Simulation summary

Calculations on monoclinic Sn<sub>3</sub>Ge<sub>3</sub>SiC (space group Pm) with PET-OMAD-S (machine-learned potential) yield an elastic Debye temperature of 195.2 K.

Calculations on rhombohedral Al<sub>7</sub>NP<sub>3</sub>As<sub>3</sub> (space group R3m) with DFT-PBEsol yield a computed band gap of 0.3 eV.

With PET-MAD-S 1.6 (machine-learned potential), we obtain for K2Mg2PBi (space group P4mm) a shear modulus (Hill average) of 19.32 GPa, a Young's modulus (Hill average) of 46.45 GPa, an elastic constant C11 of 65.08 GPa, an elastic constant C12 of 5.49 GPa, an elastic constant C13 of 13.34 GPa and an elastic constant C33 of 41.72 GPa.

With HISS, we obtain for ZnLuGaSe2STe (space group P1) a bulk modulus of 27 GPa.

Calculations on tetragonal B<sub>2</sub>PAs (space group P-4m2) with r2SCAN+D3(BJ)-ATM yield a computed band gap of 1.3 eV.

With LDA (VWN), we obtain for tetragonal CdCaF<sub>4</sub> (space group P4/mmm) (remark: doubtful: it includes the strain energy of another functional's geometry) an energy of mixing from CaF2 and CdF2 in the Fm-3m structure of 3.554 meV/atom.

With sX-LDA, we obtain for monoclinic K<sub>4</sub>CsH<sub>5</sub> (space group C2/m) ((001) biaxial strain, ε = -1%) a computed smallest direct gap of 3.278 eV.

With DFT-PBEsol, we obtain for orthorhombic CoNi<sub>2</sub>Cs<sub>2</sub>S<sub>4</sub> (space group Fmmm) a volume of 23 Å³ per atom.

Calculations on Mg2CdIr9 (space group Imm2) with DFT-PBEsol yield a bulk modulus of 277 GPa.

Calculations on Ge2Sn (space group Imm2) with DFT-PBEsol yield a volume of 27 Å³ per atom.

Calculations on tetragonal CaBa<sub>4</sub>Te<sub>5</sub> (space group I4/mmm) ((110) biaxial strain, ε = +1.6%) with hybrid DFT (HSE06) yield a strain normal to the (110) plane of -0.450 %.

Calculations on CuAg2Sn (space group C2/m) with PET-OMAD-S (machine-learned potential) yield a volume of 17 Å³ per atom.

With PET-OMat-S (machine-learned potential), we obtain for RbGaBr3 (space group C2/m) an energy of formation of -1.4 eV per atom.

With LAK, we obtain for MoGe (space group P213) a volume of 16 Å³ per atom.

Calculations on tetragonal TlF (space group P4/nmm) (under an applied pressure of 1.5 GPa) with r2SCAN+rVV10 yield a lattice constant a of 3.593 Å, a lattice constant c of 5.989 Å, a density of 9.595 g/cm³, a mean distance to the nearest neighbour of 2.416 Å, a shortest distance from F to its first shell of neighbours of 2.416 Å and a longest distance from F to its first shell of neighbours of 2.663 Å. In experiments on TlF (P4/nmm) at ambient pressure, a = 3.783, c = 6.123 Å (diffraction). In experiments on TlF (orthorhombic, Pbcm) at ambient pressure, the density is 8.36 g/cm³.

Calculations on tetragonal InY<sub>2</sub>CaN (space group P4/mmm) with DFT-PBEsol yield a lowest optical phonon at the zone centre (negative if imaginary) of 97.13 cm⁻¹.